Simulation summary

r2SCAN run on Ca2CrNbO6 (calcium chromium niobium oxide) (P2_1/c) finished: V/N = 11 Å^3/atom
r2SCAN run on rutile-type FeO2 finished: maximum local magnetic moment = 2.93 μ_B, μ_0M_s = 0.00 T, energy change from FM to the most stable non-FM ordering = -198 meV per magnetic atom
PBE+U run on ClMnO3Sr2 (P4/nmm) finished: formation energy from the elements = -2.6 eV atom⁻¹
r2SCAN+rVV10 run on Cs3RbO2 (R3m) finished: V/N = 31 Å^3/atom
r2SCAN+U+rVV10 run on Mn5O24Si8Zr (P2) (remark: the magnetic order is undecided) finished: magnetization M = 0.6 μB/atom
r2SCAN run on KRh4Zn2P2 (potassium rhodium zinc phosphide) (P4/mmm) finished: formation energy from the elements = -0.6 eV atom⁻¹
r2SCAN run on C3IrN3Sr3 (P6_3/m) finished: ρ = 4.78 g cm⁻³, atomisation energy per atom = 5.75 eV atom⁻¹
PBE run on double perovskite Ba2MoNdO6 (I4/m) finished: V/N = 16 Å^3/atom; vs measured: Ba2MoNdO6 (P-1): volume 15.36 Å³/atom (diffraction)
r2SCAN run on Fe5CoB2 (iron cobalt boride) (C2/m) finished: V/N = 10 Å^3/atom
optB86b-vdW run on Bi2O3 (bismuth oxide) (Cm) finished: V/N = 18 Å^3/atom; vs measured: Bi2O3 (P-421c): volume 16.91 Å³/atom (diffraction)
r2SCAN+rVV10 run on BrMnO (P2_1/m) finished: formation energy from the elements = -1.6 eV atom⁻¹
r2SCAN run on intermetallic FeRhIr (Cmmm) finished: V/N = 13 Å^3/atom
r2SCAN+U run on Sr5La2Mn2O10 (strontium lanthanum manganese oxide) (Pm) finished: V/N = 16 Å^3/atom
r2SCAN+rVV10 run on Cs2Nb3Tc3Se6 (P-6) finished: ρ = 6.07 g cm⁻³, atomisation energy per atom = 5.11 eV atom⁻¹
r2SCAN run on LaZrGe3 (lanthanum zirconium germanide) (P6_3/mmc) finished: V/N = 22 Å^3/atom
PBEsol run on LaRh3B2 (lanthanum rhodium boride) (P6/mmm) finished: logarithmically averaged phonon energy ħω_log = 15.8 meV, clean-limit London penetration depth = 51 nm, clean-limit coherence length = 79 nm, superconducting gap anisotropy on the Fermi surface = 79 %, λep⟨(ħω)²⟩ = 526 meV²
r2SCAN run on EuZnBiSb (europium zinc bismuth antimonide) (I4/mmm) finished: V/N = 27 Å^3/atom
r2SCAN run on HfRu3B (hafnium ruthenium boride) (P4/mbm) finished: ρ = 12.26 g cm⁻³, atomisation energy per atom = 6.82 eV atom⁻¹, DOS at EF = 0.30 per eV per atom
PBE run on SbTeTm (P4/nmm) finished: formation energy from the elements = -1.0 eV atom⁻¹
r2SCAN run on FeO4Sb (Cmmm) finished: magnetization M = 0.0 μB/atom
HSE06 run on KFeF4 (potassium iron fluoride) (P2_1/c) finished: calculated Eg (direct) = 4.86 eV
r2SCAN run on MgNi(CO3)2 (R-3) (remark: the magnetic order is undecided) finished: magnetization M = 0.2 μB/atom
r2SCAN run on C14 Laves phase LuRu2 finished: magnetization M = 0.1 μB/atom
r2SCAN run on LaCuSnS3 (lanthanum copper tin sulfide) (Cmcm) finished: formation energy from the elements = -1.2 eV atom⁻¹
r2SCANh run on BaCa2N2 (barium calcium nitride) (P-3m1) finished: calculated Eg = 2.0 eV
r2SCAN run on intermetallic WFe2Co3Al4 (R-3m) finished: formation energy from the elements = -0.3 eV atom⁻¹
r2SCAN run on B1 LuTe, spin-paired calculation finished: formation energy from the elements = -1.2 eV atom⁻¹
PBE run on Lu6RuTe2 (lutetium ruthenium telluride) (P-62m) finished: formation energy from the elements = -0.7 eV atom⁻¹
r2SCAN run on Br2Cl2Cs2Sr (I4/mmm) finished: ρ = 3.34 g cm⁻³, ΔE vs. competing phases = -3 meV atom⁻¹, atomisation energy per atom = 3.59 eV atom⁻¹
PBE run on Be4N4Si (Cmcm) finished: ρ = 2.96 g cm⁻³, ΔE vs. competing phases = 49 meV atom⁻¹, atomisation energy per atom = 5.58 eV atom⁻¹
HSE06 run on Cl2Mn2O (Fdd2) finished: V/N = 19 Å^3/atom
r2SCAN+U run on Ca3Cl2Fe2O5 (Imm2) finished: formation energy from the elements = -2.5 eV atom⁻¹